Formula, Space group, Method, Formation enthalpy [eV per atom], experimental value
Sb₂O₂BrCl, "P4mm, No. 99", r²SCAN+rVV10, -1.2, -
Rb3Ce2YTe6, C2/m, r²SCAN+rVV10, -1.7, -
Na₂RbB₆O₁₀Cl, "P2₁2₁2₁, No. 19", r2SCAN meta-GGA, -2.5, -
TaKOI₄, "C2, No. 5", r²SCAN+rVV10, -1.4, -
NiMg₂I₆, "P3̄1m, No. 162", r²SCAN+U+rVV10, -0.9, -
AuAgMgY, "F4̄3m, No. 216", r2SCAN meta-GGA, -0.6, -
Cu₃P₈S₆Cl₃, "Pnma, No. 62", r2SCAN meta-GGA, -0.4, -
Au₅Pd₂La₅, "C2/m, No. 12", r2SCAN meta-GGA, -0.9, -
NbKRb₂OF₅, "I4mm, No. 107", r2SCAN meta-GGA, -3.1, -
Y2NiIn8, P4/mmm, r2SCAN meta-GGA, -0.4, -
Pt₂Co, "P3̄m1, No. 164", r2SCAN meta-GGA, -0.1, -
Rh₃NiRb₂F₁₂, "R3̄m, No. 166", r²SCAN+U, -2.1, -
platinum monogermanide, "P6₃/mmc, No. 194", r2SCAN meta-GGA, -0.4, PtGe (Pnma): formation enthalpy -90.79 kJ/mol (direct synthesis calorimetry)
Y6Al2CN, Fm-3m, r2SCAN meta-GGA, -0.8, -
Cu₄PdLa, "P6̄m2, No. 187", r2SCAN meta-GGA, -0.3, -
Zr6Sn2O, P4/mnc, r2SCAN meta-GGA, -0.9, -
ScTiW2C3, Cm, r2SCAN meta-GGA, -0.5, -
HfZr3Bi2Sb2, P3m1, r²SCAN+rVV10, -0.6, -
Sn₂ZnHgSb₄, "I4̄, No. 82", r²SCAN+rVV10, 0.0, -
UKRb₂O₄, "C2/m, No. 12", r²SCAN+U, -2.6, -
BaYAuTe3, Pnma, r²SCAN+rVV10, -1.5, -
IrMg, "Cmmm, No. 65", r2SCAN meta-GGA, -0.3, -
NaO₈, "R3̄m, No. 166", r2SCAN meta-GGA, -0.3, -
CuN₄H₁₂I₄, "C2/m, No. 12", r²SCAN+rVV10, -0.4, -
Fe₃Y, "P6₃/mmc, No. 194", r2SCAN meta-GGA, 0.0, -
Heusler SnHfRu₂, -, r2SCAN meta-GGA, -0.7, -
Hf2TiS4, C2/m, r2SCAN meta-GGA, -1.7, -
Lu(ClO₄)₃·3H₂O, "P1̄, No. 2", r²SCAN+rVV10, -0.8, -
AcNdNa₂Te₄, "P2/m, No. 10", r²SCAN+rVV10, -1.6, -
RuCs₂Te₃O₁₂, "R3̄m, No. 166", r2SCAN meta-GGA, -1.3, -
Cr₂MnZnO₆, "R3, No. 146", r²SCAN+U, -2.1, -
Bi₂AuCs₅, "R3̄m, No. 166", r²SCAN+rVV10, -0.6, -